crystal  space group  system  experimental value  method  remark  result
rhombohedral GeCSi₆  R3  Sb atom occupying a Ge lattice site (SbGe), 1 of 4 replaced  -  PBE  doubtful  density of states N(E) averaged over approximately EF ± 0.4 eV 0.207 states/eV per atom
monoclinic ZnSnO₃(100) slab  C2/m  film 12.6 angstroms in thickness  -  PET-MAD-S 1.6 (machine-learned potential)  -  surface energy σ 0.75 J m⁻²
alpha-Ga₂O₃  R-3c  -  band gap = 5.1 eV (α, corundum)  HSE06@PBE  -  theoretical band gap 4.41 eV
rhombohedral BiSbSeTe₂  R3m  Ge atom occupying a Sb lattice site (GeSb), 1 of 7 replaced  -  PBE  doubtful: it includes the strain energy of another functional's geometry  substitutional energy 0.48 eV
MoTa3O8  Cm  -  -  r2SCAN  -  magnetic moment per atom 0.18 μB per atom
Ti3Nb3Al2C4  P-3m1  -  -  r2SCAN  -  density of states N(E) averaged over approximately EF ± 0.4 eV 0.299 states/eV per atom
perovskite MgGeO3  Pnma  -  MgGeO3 (C2/c): volume = 10.88 Å³/atom (293 K, diffraction)  rigid-ion Morse (force field)  -  mean atomic volume 9.4 Å³ per atom
monoclinic WMo₃S₅Se₃  Cm  neutral antisite Se on the S sublattice (SeS) (site 4 of 5), 24-atom supercell, referenced to the pure elements  -  PBE+D3(BJ)  -  defect formation enthalpy ΔHf 0.57 eV